Simulation summary

When MnCu2Zn6 in C2/m is calculated with r2SCAN+rVV10 (remark: not the ground state), the net magnetization is 0.42 μB per atom.
We ran DFT-PBEsol on RuNi2Cu in R3m (remark: doubtful) and found that its net magnetization is 0.13 μB per atom.
We ran OFR2 on ordered VSe0.75S1.25 in Cm and found that its net magnetization is 0.31 μB per atom.
We ran r2SCAN+rVV10 on the Fe2Al(110) surface in I4_1/amd (3.8 Å film) and found that its net magnetization is 1.83 μB per atom.
When PrCuSb2 in P4/nmm is calculated with DFT-PBEsol, the net magnetization is 0.51 μB per atom. In experiments on it, the saturation moment per atom is 0.35 μB (layered tetragonal, single crystal, in a saturating field, along c, 3 K, SQUID magnetisation).
When a film with its surfaces parallel to the (110) planes of PdNi4 (about 8 Å thick ({210} on the underlying cubic axes), with Pt for the outermost Ni) is calculated with DFT (LDA), the net magnetization is 0.55 μB per atom.
We ran DFT (LDA) on Mn2Co3NiAu2N in Fmm2 and found that its net magnetization is 1.02 μB per atom.
We ran DFT-HSE06 on Ni3AgCo2Sn2 in Pm and found that its net magnetization is 0.51 μB per atom.
We ran DFT-r2SCAN on the Mn3Zn2Ga2(100) surface in C2/m (4.5 Å film) and found that its net magnetization is 1.44 μB per atom.
When CsFe2Se3 in Cmcm is calculated with DFT-HSE06, the net magnetization is 0.83 μB per atom.
We ran DFT-PBEsol on the Fe3Al(100) surface in I4/mmm (6.0 Å film) and found that its net magnetization is 1.62 μB per atom.
We ran r2SCAN-L on HfMnIrRh in F-43m and found that its net magnetization is 1.22 μB per atom.
When a film with its surfaces parallel to the (100) planes of YbRu2Si2 (about 8 Å thick, with Co for the outermost Ru) is calculated with DFT-r2SCAN (remark: 4f moments left out), the net magnetization is 0.20 μB per atom.
We ran HSE06+D3(BJ) on an ultrathin sheet of HfVS2Se2 in C2/m (2 layers) (remark: doubtful: the cells may be in different spin or electronic states, so their differences needn't come from the stated change) and found that its net magnetization is 0.17 μB per atom.
We ran DFT-PBEsol on a film with its surfaces parallel to the (111) planes of CoPt3 (about 11 Å thick, with Fe for the outermost Co) and found that its net magnetization is 0.83 μB per atom.
We ran DFT-HSE06 on CaCu3Ge4O12 in Im-3 and found that its net magnetization is 0.15 μB per atom.
We ran HSEsol on the BaSrCrO4(010) surface in P2_1/m (11.5 Å film) and found that its net magnetization is 0.29 μB per atom.
When the TiMnPtAl(110) surface in F-43m (8.5 Å film) is calculated with DFT (LDA) (remark: doubtful), the net magnetization is 0.48 μB per atom.
When MnPdTe4 in P2/m is calculated with WC, the net magnetization is 0.45 μB per atom.
We ran DFT-PBEsol on Mg2PbMnO6 in R3 and found that its net magnetization is 0.30 μB per atom.
We ran DFT-PBEsol on AgFeRh4AlGa in I-4m2 and found that its net magnetization is 0.56 μB per atom.
When the NbRhSb(110) surface in F-43m (10.9 Å film) is calculated with DFT-r2SCAN (remark: doubtful), the net magnetization is 0.06 μB per atom.
When Cr2Rh3Pt4 in C2/m is calculated with DFT-r2SCAN (remark: not the ground state; doubtful), the net magnetization is 0.41 μB per atom.
When M-type GdTaO4 in C2/c is calculated with PBEsol+SOC, the net magnetization is 1.16 μB per atom. Measurements on GdTaO4 (C2/c) find a saturation moment per atom of 1.147 μB (powder, saturating magnetisation at 2 K and 9 T).